Computed values

BaSbO3 (space group No. 148), biaxially strained by -2.25% in the (11-20) plane / HISS+SOC (remark: without LO-TO splitting) / top zone-centre optical mode 716 cm^-1 [experiment: unstrained BaSbO3 (breathing-distorted cubic perovskite, Fm-3m): highest zone-centre phonon = 672 cm⁻¹ (powder, Raman scattering)]
Ni2B (space group No. 140), at p = 3 GPa / DFT-HSE06 / calculated band-gap energy 0.00 eV [experiment: Ni2B (I4/mcm) at ambient pressure: band gap = 0 eV (metallic, no gap)]
SnCdO3 (space group No. 11), -1.5% [010] uniaxial strain / DFT-PBEsol / min. optical phonon freq. at Γ (imag. as negative) 51.47 cm^-1
Cd4BeSe5 (space group No. 82) / DFT-r2SCAN / min. optical phonon freq. at Γ (imag. as negative) 52.42 cm^-1 / mean electronic dielectric constant ε∞ 6.385 / n∞ (orientational average) 2.527
VAlO4 (space group No. 63) / DFT-r2SCAN / mean electronic dielectric constant ε∞ 3.853 / n∞ (orientational average) 1.963
TiO2 (space group No. 33), +1% [010] uniaxial strain / DFT-PBEsol (remark: without LO-TO splitting) / top zone-centre optical mode 994 cm^-1 [experiment: unstrained TiO2 (rutile, P42/mnm): highest zone-centre phonon = 826 cm⁻¹ (Raman)]
SrPdO3 (space group C2/m), +2% biaxial strain in the (010) plane, other dimensions held / DFT-PBEsol / E_strain 8.156 meV/atom / mean biaxial stress (tension positive) 4.688 GPa
Si5C (space group No. 44), at p = 1.5 GPa / DFT-r2SCAN / electronic density of states near the Fermi level (within about 0.2 eV) 0.048 states/eV per atom
Cd2CaSb2 (space group No. 164), at p = 8 GPa / vdW-DF-cx / volume 24.8 Å^3/atom [experiment: Cd2CaSb2 (P-3m1) at ambient pressure: volume = 28.44 Å³/atom (diffraction)]
V6N (space group P-31m) / PBEsol+DMFT / maximum PM-phase persistent d-shell moment 0.297 μ_B / largest instantaneous d-shell moment m_inst 1.914 μ_B / m*/m_band 1.388
Ti3TaSi2Ge2 (space group No. 47) / r²SCAN+SOC (remark: doubtful: it includes the strain energy of another functional's geometry) / enthalpy of formation -0.40 eV per atom
Nb3Ta2 (space group No. 69) / r²SCAN+SOC / volume 18.1 Å^3/atom
LaPtPdIn (space group R3m) / DFT-PBEsol / bulk modulus B 91 GPa
NbLi3O4 (space group No. 121) / PET-OMat-S (machine-learned potential) (remark: without LO-TO splitting) / top zone-centre optical mode 788 cm^-1
Hg3Pb4S6Se (space group No. 160), at p = 1 GPa / r²SCAN+rVV10 / calculated minimum direct energy gap 0.615 eV
Cd6HgS6Se (space group R3m) / DFT-HSE06 (remark: without LO-TO splitting) / top zone-centre optical mode 295 cm^-1